DFT results

Within PBEsol, the (100) face of lithium aluminum bromide (LiAlBr4) (Cmmm) (8.4 Å slab) is found to have a calculated smallest direct gap of 1.471 eV. As measured, Cd0.25Zn0.75O (alloy, P63mc) has a band gap of 2.46 eV (film, near-band-edge luminescence). A (11$\bar{2}$0)-oriented surface of ordered Cd$_{0.25}$Zn$_{0.75}$O (P3m1, no. 156) (6.6 Å thin film) was studied in HSEsol, where its calculated smallest direct gap equals 2.568 eV. Sb4Se3Te3 (Cm) was studied in LDA (remark: doubtful: the k-points may have missed a band edge, or a crossing of bands), where its calculated smallest direct gap equals 0.391 eV. Within LDA, WSTe (R3m, no. 160) is found to have a calculated smallest direct gap of 1.435 eV.